First-principles data

PBEsol+U predicts that TiVO4 (I-4m2) (started as F222) has a net spin moment of 0.17 μB/atom.
r2SCAN meta-GGA predicts that Ca3FeN3 (P6_3/m, #176) (+0.5% biaxial strain in the (0001) plane) has a net spin moment of 0.00 μB/atom.
RPBE predicts that B2FeMn (Pmc2_1, #26) has a net spin moment of 0.83 μB/atom. Experiment gives B2FeMn (alloy, Pnma) a saturation moment per atom of 0.6816 μB (magnetometry).
GGA-PBEsol predicts that CoFe (Cmm2, #35) (+4.5% biaxial strain in the (010) plane) has a net spin moment of 2.14 μB/atom. As measured, unstrained CoFe (CsCl type (B2), Pm-3m) has a saturation moment per atom of 2.35 μB (atomically ordered).
DFT-LDA gives BaSrRu2O6 (P4/mmm) (-4.5% biaxial strain in the (001) plane, other dimensions held) (remark: doubtful) a net spin moment of 0.00 μB/atom.
DFT-LDA predicts that Fe5Co3B4 (Cm) (-1.6% biaxial strain in the (010) plane) (remark: doubtful) has a net spin moment of 0.76 μB/atom.
r2SCAN meta-GGA gives Cd4Mn2O7 (Cmce, #64) a net spin moment of 0.00 μB/atom.
MS2 predicts that beta-FeB (Pnma) has a net spin moment of 0.59 μB/atom. Measurements on it find a saturation moment per atom of 0.56 μB (FeB type, bulk magnetic measurements).
DFT-LDA predicts that Al4Co2Ni (Cm, #8) has a net spin moment of 0.03 μB/atom.
GGA-PBE predicts that Gd3AlC (Pm-3m) (+0.5% biaxial strain in the (001) plane) has a net spin moment of 4.25 μB/atom.
r2SCAN meta-GGA gives MnO6Sr2Ti (P4/mmm, #123) (remark: not the ground state) a net spin moment of 0.30 μB/atom.
GGA-PBE gives Co2Ge2Sc3Si (Cmcm, #63) a net spin moment of 0.00 μB/atom.
r2SCAN meta-GGA gives BiNi2O6V (Cmcm, #63) a net spin moment of 0.00 μB/atom.
PBE+D3(BJ) predicts that TiVS4 (P-3m1) (-0.8% biaxial strain in the (0001) plane) has a net spin moment of 0.09 μB/atom.
GGA-PBE gives FePt (R-3m, #166) a net spin moment of 1.59 μB/atom. Experiment gives FePt (P4/mmm) a net moment of 1.7 μB/atom.
GGA-PBEsol gives half-Heusler MnPtSn (F-43m, #216) (at 6 GPa) a net spin moment of 1.12 μB/atom. As measured, MnPtSn (F-43m) at ambient pressure has a saturation moment per atom of 1.17 μB (ground state).
r2SCAN+rVV10 predicts that AsFe2I (P-6m2, #187) (on the lattice of Fe2AsBr) has a net spin moment of 1.01 μB/atom.
GGA-PBEsol predicts that a 2D sheet of NiPS3 (remark: not the ground state) has a net spin moment of 0.35 μB/atom.
DFT-LDA predicts that Fe9NiPt2 (P4/mmm, #123) has a net spin moment of 2.10 μB/atom.
PBE+U gives Co2FeMn3O8 (R-3m, #166) a net spin moment of 0.79 μB/atom.
r2SCAN meta-GGA predicts that Fe3Pb (Fm-3m, #225) has a net spin moment of 2.00 μB/atom.
GGA-PBEsol predicts that Mn2Si2Sm (I4/mmm, #139) (-3% biaxial strain in the (001) plane, other dimensions held) has a net spin moment of 1.71 μB/atom.
AM05 gives Fe3Ge5HfMn3Si (P2, #3) (-0.8% biaxial strain in the (100) plane) a net spin moment of 0.70 μB/atom.
SCAN gives hexagonal Laves phase Be2Fe a net spin moment of 0.70 μB/atom. In the lab, it shows a saturation moment per atom of 0.6467 μB (5 K, magnetization).